{"compound": "Sr2HgGe", "space_group": "Pm-3m", "method": "DFT-LDA", "atomic volume [A^3/atom]": 27.4}
{"compound": "Na2SnH5F", "space_group": "I4mm", "method": "DFT-LDA", "atomic volume [A^3/atom]": 11.3}
{"compound": "Sb2S7", "space_group": "P-1", "method": "PET-OMAD-S+D3(BJ) (machine-learned potential)", "atomic volume [A^3/atom]": 22.6}
{"compound": "Zr4N4AtI3", "space_group": "P-1", "method": "rev-vdW-DF2", "atomic volume [A^3/atom]": 24.6}
{"compound": "antiperovskite Sr3SnO", "space_group": "Pm-3m", "method": "DFT (PBEsol)", "atomic volume [A^3/atom]": 26.4}
{"compound": "TaZn7", "space_group": "Fm-3m", "method": "DFT-LDA", "atomic volume [A^3/atom]": 14.0}
{"compound": "RhPdIn2", "space_group": "Pm-3m", "method": "DFT (r2SCAN)", "atomic volume [A^3/atom]": 16.9}
{"compound": "ordered Hf0.5Zr0.5Ni4As2", "space_group": "Cmmm", "system": "+1% biaxial strain in the (100) plane", "method": "DFT (PBEsol)", "atomic volume [A^3/atom]": 13.1}
{"compound": "WNbSSe3", "space_group": "C2/m", "method": "r2SCAN+D3(BJ)", "atomic volume [A^3/atom]": 20.7}
{"compound": "CuBC4N4", "space_group": "P-43m", "method": "PET-OMat-S (machine-learned potential)", "atomic volume [A^3/atom]": 16.0}
{"compound": "D019 MoCo3", "space_group": "P63/mmc", "system": "-3% uniaxial strain along [1-100]", "measured": "unstrained MoCo3 (P63/mmc): volume = 11.69 Å³/atom (diffraction)", "method": "SevenNet-0 (machine-learned potential)", "atomic volume [A^3/atom]": 11.5}
{"compound": "ScTiPd6", "space_group": "P4/mmm", "system": "+1% biaxial strain in the (001) plane", "method": "PET-OMat-S (machine-learned potential)", "atomic volume [A^3/atom]": 15.7}
{"compound": "RbYbSe2", "space_group": "R-3m", "system": "+1% biaxial strain in the (0001) plane", "method": "DFT (r2SCAN)", "remark": "doubtful: two programs disagree under PBEsol", "atomic volume [A^3/atom]": 30.0}
{"compound": "MgAuAg", "space_group": "I4mm", "method": "DFT (PBEsol)", "atomic volume [A^3/atom]": 17.2}
{"compound": "TaMo3SSe7", "space_group": "Pm", "method": "r2SCAN+D3(BJ)", "atomic volume [A^3/atom]": 20.5}
{"compound": "CrTi2HfC2N2", "space_group": "Cm", "system": "Cm order with 58% unlike pairs", "method": "DFT (r2SCAN)", "atomic volume [A^3/atom]": 10.3}
{"compound": "K3Ca2F7", "space_group": "I4/mmm", "method": "PET-MAD-S 1.6 (machine-learned potential)", "atomic volume [A^3/atom]": 17.8}
{"compound": "IrMn7", "space_group": "Fm-3m", "system": "-1% uniaxial strain along [001]", "method": "DFT (PBEsol)", "atomic volume [A^3/atom]": 10.9}
{"compound": "BiSc5Se6Te3", "space_group": "P3m1", "method": "rev-vdW-DF2", "atomic volume [A^3/atom]": 27.0}
{"compound": "VPt3Zn2", "space_group": "P4/mmm", "system": "+0.8% biaxial strain in the (001) plane", "method": "DFT (r2SCAN)", "atomic volume [A^3/atom]": 14.3}
{"compound": "Sr2Cu2TiSe5", "space_group": "C2/m", "method": "DFT (r2SCAN)", "atomic volume [A^3/atom]": 22.9}
{"compound": "GeSe2", "space_group": "P21/c", "method": "HSE06+D3", "atomic volume [A^3/atom]": 29.5}
{"compound": "CsTlNaYCl6", "space_group": "F-43m", "method": "DFT-LDA", "atomic volume [A^3/atom]": 27.4}
{"compound": "Hf4Ru3Zn", "space_group": "P4/mmm", "system": "at 4 GPa", "method": "hybrid DFT (HSE06)", "atomic volume [A^3/atom]": 16.8}
{"compound": "La2Ni4ZnGa3", "space_group": "P-4m2", "method": "DFT (r2SCAN)", "atomic volume [A^3/atom]": 17.3}
{"compound": "WRuIr2O8", "space_group": "Cmm2", "system": "+3% uniaxial strain along [100]", "method": "DFT (r2SCAN)", "atomic volume [A^3/atom]": 11.1}
{"compound": "CO2", "space_group": "Pbcn", "system": "at 1.5 GPa", "measured": "CO2 (Pa-3) at ambient pressure: volume = 14.82 Å³/atom (150 K, diffraction)", "method": "PET-MAD-S 1.6+D3(BJ) (machine-learned potential)", "atomic volume [A^3/atom]": 12.8}
{"compound": "SrAg2CuF8", "space_group": "I-4", "method": "DFT (r2SCAN)", "atomic volume [A^3/atom]": 13.2}
{"compound": "Sc5Ga3", "space_group": "P63/mcm", "method": "DFT (PBEsol)", "atomic volume [A^3/atom]": 20.4}
{"compound": "Al6P2AsSb3", "space_group": "P3m1", "method": "SevenNet-l3i5 (machine-learned potential)", "atomic volume [A^3/atom]": 25.7}
{"compound": "Ca3Mg3In2Ga", "space_group": "P-62m", "method": "DFT-LDA", "atomic volume [A^3/atom]": 24.6}
{"compound": "Hg3S2Se", "space_group": "R3m", "method": "hybrid DFT (HSE06)", "atomic volume [A^3/atom]": 27.1}